Computed values

| Crystal | Space group | Case | Theory | Remark | Result | observed |
|---|---|---|---|---|---|---|
| LiCu2P2 | I4/mmm | - | PBEsol | - | ab-plane electron-phonon resistivity at 300 K 10.73 micro-ohm cm; phonon resistivity ρph parallel to c at T = 300 K 8.269 micro-ohm cm; electron-phonon mass enhancement parameter λ 0.209; electronic mean free path ℓ at 300 K 17.88 nm | - |
| ZrTi2N3 | P-3m1 | - | PBEsol | - | ab-plane electron-phonon resistivity at 300 K 17.18 micro-ohm cm; phonon resistivity ρph parallel to c at T = 300 K 14.69 micro-ohm cm; electron-phonon mass enhancement parameter λ 0.642; electronic mean free path ℓ at 300 K 4.795 nm | - |
| hcp Mg | - | - | r2SCAN | - | ab-plane electron-phonon resistivity at 300 K 4.324 micro-ohm cm; phonon resistivity ρph parallel to c at T = 300 K 3.862 micro-ohm cm; electron-phonon mass enhancement parameter λ 0.229; electronic mean free path ℓ at 300 K 26.92 nm | resistivity 4.48 μΩ cm (hcp, in the basal plane, 298 K), resistivity 3.94 μΩ cm (single crystal, along c, 300 K), electron–phonon coupling constant 0.29 (hcp, tunnelling, proximity tunnel effect) |
| fcc Ca | - | -4.5% (001) biaxial strain, out-of-plane dimension fixed | r2SCAN | - | ab-plane electron-phonon resistivity at 300 K 8.401 micro-ohm cm; phonon resistivity ρph parallel to c at T = 300 K 8.296 micro-ohm cm; electronic mean free path ℓ at 300 K 18.06 nm | unstrained Ca (Fm-3m): resistivity 3.6 μΩ cm (273 K), resistivity 3.42 μΩ cm (under normal conditions) |
| Sc2C | R-3m | - | r2SCAN | doubtful | ab-plane electron-phonon resistivity at 300 K 37.80 micro-ohm cm; phonon resistivity ρph parallel to c at T = 300 K 325.6 micro-ohm cm; electron-phonon mass enhancement parameter λ 0.185; electronic mean free path ℓ at 300 K 6.529 nm | - |
| Hf2TiN3 | P-3m1 | - | PBEsol | - | ab-plane electron-phonon resistivity at 300 K 17.77 micro-ohm cm; phonon resistivity ρph parallel to c at T = 300 K 17.07 micro-ohm cm; electron-phonon mass enhancement parameter λ 0.721; electronic mean free path ℓ at 300 K 4.712 nm | - |
| ε-TiH2 | I4/mmm | - | PBEsol | doubtful | ab-plane electron-phonon resistivity at 300 K 24.58 micro-ohm cm; phonon resistivity ρph parallel to c at T = 300 K 22.64 micro-ohm cm; electron-phonon mass enhancement parameter λ 0.252 | TiH2 (Fm-3m): resistivity 71 μΩ cm (polycrystal, 298 K, AC impedance at 10 Hz) |
| B2 YZn | Pm-3m | under biaxial strain of -1% in the (001) plane | PBEsol | - | ab-plane electron-phonon resistivity at 300 K 71.73 micro-ohm cm; phonon resistivity ρph parallel to c at T = 300 K 58.00 micro-ohm cm; electron-phonon mass enhancement parameter λ 0.813; electronic mean free path ℓ at 300 K 1.933 nm | unstrained YZn (β' (ordered beta-brass type), Pm-3m): resistivity 30 μΩ cm (single crystal, 298 K, approximate value) |
| D022 TiAl3 | I4/mmm | - | r2SCAN | - | ab-plane electron-phonon resistivity at 300 K 9.249 micro-ohm cm; phonon resistivity ρph parallel to c at T = 300 K 10.10 micro-ohm cm; electron-phonon mass enhancement parameter λ 0.169; electronic mean free path ℓ at 300 K 16.02 nm | TiAl3 (I4/mmm): resistivity 20 μΩ cm (film, approximate value) |
| Ni3N | P6322 | - | PBEsol | - | ab-plane electron-phonon resistivity at 300 K 40.24 micro-ohm cm; phonon resistivity ρph parallel to c at T = 300 K 15.43 micro-ohm cm; electron-phonon mass enhancement parameter λ 0.246; electronic mean free path ℓ at 300 K 6.408 nm | Ni3N (hexagonal, P6322): resistivity 75 μΩ cm |
| hcp Os | - | at 3 GPa | PBEsol | - | ab-plane electron-phonon resistivity at 300 K 7.760 micro-ohm cm; phonon resistivity ρph parallel to c at T = 300 K 5.210 micro-ohm cm; electron-phonon mass enhancement parameter λ 0.405; electronic mean free path ℓ at 300 K 8.950 nm | Os (P63/mmc) at ambient pressure: resistivity 9.09 μΩ cm (273 K, electrical conductivity), electron–phonon coupling constant 0.39 (by McMillan's formula, from Tc and Debye temperature, mu* = 0.13); Os (hexagonal, P63/mmc) at ambient pressure: resistivity 9.52 μΩ cm |
| epsilon-Ti2N | P42/mnm | +3.6% biaxial strain in the (001) plane | r2SCAN | - | ab-plane electron-phonon resistivity at 300 K 59.56 micro-ohm cm; phonon resistivity ρph parallel to c at T = 300 K 18.16 micro-ohm cm; electron-phonon mass enhancement parameter λ 0.435; electronic mean free path ℓ at 300 K 4.363 nm | - |
| NbW | P4/nmm | 2:2 superlattice | PBEsol | - | ab-plane electron-phonon resistivity at 300 K 4.460 micro-ohm cm; phonon resistivity ρph parallel to c at T = 300 K 5.052 micro-ohm cm; electron-phonon mass enhancement parameter λ 0.259; electronic mean free path ℓ at 300 K 16.12 nm | - |
| α-NiS | P63/mmc | - | PBEsol | - | ab-plane electron-phonon resistivity at 300 K 53.03 micro-ohm cm; phonon resistivity ρph parallel to c at T = 300 K 28.64 micro-ohm cm; electron-phonon mass enhancement parameter λ 0.806; electronic mean free path ℓ at 300 K 3.014 nm | - |
| HfNbC2 | P4/mmm | 1 + 1 superlattice | r2SCAN | - | ab-plane electron-phonon resistivity at 300 K 28.00 micro-ohm cm; phonon resistivity ρph parallel to c at T = 300 K 17.14 micro-ohm cm; electron-phonon mass enhancement parameter λ 0.751; electronic mean free path ℓ at 300 K 5.024 nm | - |
| Ag | - | under biaxial strain of +0.75% in the (001) plane | r2SCAN | doubtful: the k-mesh, or the interpolation on it, may be too coarse | ab-plane electron-phonon resistivity at 300 K 1.782 micro-ohm cm; phonon resistivity ρph parallel to c at T = 300 K 1.773 micro-ohm cm; electron-phonon mass enhancement parameter λ 0.140; electronic mean free path ℓ at 300 K 49.38 nm | unstrained Ag (Fm-3m): resistivity 1.587 μΩ cm (polycrystal, 293 K, handbook value), resistivity 1.59 μΩ cm (DC), electron–phonon coupling constant 0.11 (tunnelling) |